MnAu3Al (P21/m) / DFT (PBEsol) / V/N 15.8 Å3/atom
LiZrPdAl (P-43m) / PET-OMat-S (machine-learned potential) / V/N 16.2 Å3/atom
InZnCe (P6₃/mmc, no. 194), +0.75% isotropic strain within the (11-20) plane / DFT (r2SCAN) (remark: doubtful: it relaxed to a cell whose proportions differ from the given one's by over 8%) / V/N 24.3 Å3/atom
GaPt₂PdSc₄ (R-3m, no. 166) / hybrid DFT (HSE06) / V/N 18.1 Å3/atom
Pt₈Ti (I4/mmm, no. 139), +1% axial strain in the [001] direction / EAM (force field) / V/N 15.3 Å3/atom [experiment: unstrained Pt8Ti (I4/mmm): volume = 14.96 Å³/atom (diffraction)]
SnBiSe3 (R-3) / rev-vdW-DF2 / V/N 29.4 Å3/atom
MnNaKCl₆ (C2, no. 5), parallel (FM) spin order / DFT (PBEsol) / V/N 27.9 Å3/atom
Cu2HgIn2Se5 (Cm) / MACE-MPA-0+D3(BJ) (machine-learned potential) / V/N 25.4 Å3/atom
MgGeN₂ (R-3m, no. 166) / TM / V/N 9.4 Å3/atom
MnPbNaH₆ (F-43m, no. 216) / AM05 / V/N 10.4 Å3/atom
ScVO3 (Pnma) / DFT (PBEsol) / V/N 9.9 Å3/atom
CoNi4Au3 (Cmmm) / hybrid DFT (HSE06) (remark: doubtful: the cell isn't fully relaxed) / V/N 14.3 Å3/atom
NiGeO3 (R32), R32 order with 75% unlike pairs / hybrid DFT (HSE06) / V/N 9.5 Å3/atom
BiSbSe₃ (Pm, no. 6) / DFT (r2SCAN) / V/N 30.9 Å3/atom
TiTaNiCu2 (P4/nmm), -3.6% biaxial strain in the (110) plane / EAM (force field) (remark: doubtful: it relaxed to a cell whose proportions differ from the given one's by over 8%) / V/N 13.4 Å3/atom
MnVO4 (Pmc21) / CHGNet 0.3.0 (machine-learned potential) / V/N 11.2 Å3/atom